Calculated properties

- GaAl2BP4 in R3m: PET-OMat-S (machine-learned potential) mean atomic volume 18.6 Å³/atom
- CsCl-type RhAl, -3% biaxial strain in the (110) plane: PBEsol mean atomic volume 12.6 Å³/atom
- In4Sn in C2/m, +0.75% biaxial strain in the (001) plane: r2SCAN mean atomic volume 26.8 Å³/atom
- K2Li2SnSe4 in C2/m: SOGGA mean atomic volume 24.0 Å³/atom
- In3GaAlN5 in R3m, +1.5% biaxial strain in the (10-10) plane: B3LYP mean atomic volume 14.3 Å³/atom
- LaCuO3 in R-3c: LDA mean atomic volume 11.1 Å³/atom [experiment: volume = 11.54 Å³/atom (diffraction)]
- Ti2Cu3Ag in P-6m2: optB88-vdW mean atomic volume 14.3 Å³/atom
- TiNiGe in P-62m: r2SCAN+rVV10 mean atomic volume 13.6 Å³/atom
- Zr3AuZn2 in P4/mmm: MACE-MPA-0 (machine-learned potential) mean atomic volume 19.2 Å³/atom
- RbAuICl in R3m: SevenNet-0 (machine-learned potential) mean atomic volume 51.9 Å³/atom
- Ga3N2As in P3m1, +1% biaxial strain in the (10-10) plane: PBEsol mean atomic volume 14.7 Å³/atom
- SiN in Pnnm: vdW-DF2 mean atomic volume 13.0 Å³/atom